Simulation summary

## hexagonal CdS (space group P6$_3$/mmc), (10-10) facet, film thickness 13.2 Å
WC results
theoretical energy band gap: 0.52 eV
experiment: bulk CdS (wurtzite, P63mc): band gap 2.5 eV (bulk)

## tetragonal TaTe$_4$ (space group P4/mcc), (100) facet, film thickness 13.0 Å
optB88-vdW results
theoretical energy band gap: 0.00 eV
experiment: bulk TaTe4 (P4/mcc): band gap 0 eV (metallic, no gap)

## GaAlO3 (space group R3c), (11-20) surface, 7.3 Å film
PBE+D3(BJ) results
theoretical energy band gap: 2.31 eV
experiment: GaAlO3 (alloy, R-3c): band gap 6.45 eV (film, XPS energy-loss onset)

## orthorhombic NbSi$_4$Ti$_3$ (space group Pmmm)
revTPSS results
theoretical energy band gap: 0.00 eV

## trigonal S (space group P3$_2$21)
GW (G₀W₀@PBE) results
theoretical energy band gap: 2.91 eV
experiment: S (orthorhombic, Fddd): band gap 2.6 eV

## Sr4MgZnN4 (space group Cmmm)
HSE06@PBE results
theoretical energy band gap: 1.04 eV

## AlB$_2$Fe$_2$ MAB phase, (100) facet, film thickness 7.2 Å
LDA results
theoretical energy band gap: 0.00 eV
experiment: bulk AlB2Fe2 (Cmmm): band gap 0 eV (metallic, no gap)

## Sn2Si3C2Ge3 (space group R3m), (11-20) surface, 3.7 Å film
LDA results
theoretical energy band gap: 0.21 eV

## rhombohedral Cl$_{18}$GePb$_3$Si$_2$ (space group R32)
GGA-PBE results
theoretical energy band gap: 2.17 eV

## Sc2TiSiO7 (space group Cm)
HSE results
theoretical energy band gap: 5.94 eV

## tetragonal Ag$_2$AlGaSe$_4$ (space group I-4)
HSE06@PBE results
theoretical energy band gap: 1.72 eV

## orthorhombic CdMgSe$_2$Te$_2$Zn$_2$ (space group Cmm2)
r²SCAN results
theoretical energy band gap: 1.36 eV

## orthorhombic In$_2$O$_3$ (space group Pbcn)
MS2 results
theoretical energy band gap: 0.91 eV
experiment: In2O3 (cubic bixbyite, Ia-3): band gap 2.9 eV (indirect)

## monoclinic PtS$_4$Sn (space group C2/m), freestanding sheet, 4-layer
LDA results
theoretical energy band gap: 0.69 eV

## ZrO2 (space group Pca21)
GGA-PBEsol results
theoretical energy band gap: 3.86 eV
experiment: ZrO2 (phase not stated): band gap 5.8 eV (indirect)

## defect chalcopyrite In$_2$Te$_4$Zn
PW91 results
theoretical energy band gap: 0.81 eV
experiment: band gap 1.4 eV (indirect, photoconductivity)

## monoclinic GeHf$_5$N$_8$ (space group Pm)
HSE results
theoretical energy band gap: 2.33 eV

## HfC (space group P63/mmc), (0001) surface, 11.6 Å film
r²SCAN results
theoretical energy band gap: 0.52 eV

## beta-Ge3N4 (space group P63/m)
PBE0@PBE results
theoretical energy band gap: 4.17 eV

## rhombohedral CCuMn$_3$ (space group R-3m)
GGA-PBE results
theoretical energy band gap: 0.00 eV

## 3R-S$_2$W (space group R3m), freestanding sheet, 3-layer
HSE06@PBE results
theoretical energy band gap: 1.77 eV
experiment: S2W (R3m): optical gap 2.02 eV (film, 1 layer, photoluminescence band centre)

## L12 NbZn$_3$
PW91 results
theoretical energy band gap: 0.00 eV

## tetragonal NiW (space group P4/mmm), (110) facet, film thickness 5.6 Å
GGA-PBE results
theoretical energy band gap: 0.00 eV

## orthorhombic O$_5$Ta$_2$ (space group Cmmm)
PBE0+D3(BJ)-ATM results
theoretical energy band gap: 4.40 eV
experiment: O5Ta2 (phase not stated): band gap 4.0 eV (n-type)